Simulation summary

Crystal & Space group & measured & Theory & Remark & Volume per atom [Å3/atom] \\
\hline
CdCl2-type CoCl₂ & - & volume 21.09 Å³/atom (diffraction) & HSE06+D3 & D3 may have made this false & 21 \\
sulvanite Cu₃NbS₄ & No. 215 & volume 20.80 Å³/atom (294 K, diffraction) & PBE & - & 21 \\
P-phase NaNbO₃ & - & volume 11.89 Å³/atom (diffraction) & HSEsol & - & 12 \\
rock-salt RbI & - & volume 49.47 Å³/atom (diffraction) & r2SCAN0 & - & 50 \\